First-principles data

Within DFT (PBE), the (100) surface of WGeSi (Cmmm) (9.3 Å film) is found to have a work function of 4.40 eV.
the (100) ordered Sn<sub>0.5</sub>Si<sub>0.5</sub>O<sub>2</sub> surface (P-42<sub>1</sub>m, no. 113) (6.7 Å film) was studied in HSE06@PBE, where its electron affinity equals 5.39 eV.
The (11-20) surface of TaVC (P3m1) (6.0 Å film) was studied in DFT (r2SCAN), where its work function equals 3.53 eV.
the (001) Cu<sub>3</sub>Al<sub>2</sub> surface (C2/m, no. 12) (10.3 Å film) was studied in DFT-LDA, where its work function equals 4.66 eV.
Within DFT-LDA, Sc<sub>2</sub>YInO<sub>6</sub> (R3, no. 146) is found to have a volume of 12.1 Å³ per atom.
Sr<sub>4</sub>BiSb (I4mm, no. 107) was studied in SevenNet-0 (machine-learned potential), where its shear modulus (Hill average) equals 9.43 GPa, its Young's modulus (Hill average) equals 24.93 GPa, its elastic constant C11 equals 28.91 GPa, its elastic constant C12 equals 17.59 GPa, its elastic constant C13 equals 17.35 GPa and its elastic constant C33 equals 54.35 GPa.
the (10-10) 2H-GaP surface (6.6 Å film) was studied in PBEsol+SOC, where its theoretical band gap equals 1.49 eV. Measurements on GaP (P63mc) find a band gap of 2.19 eV (nanostructure, film, 10 K, photoluminescence excitation).
the (010) orthorhombic CaCl<sub>2</sub> surface (Pnnm, no. 58) (16.2 Å film) was studied in DFT (r2SCAN), where its ionization energy equals 8.15 eV.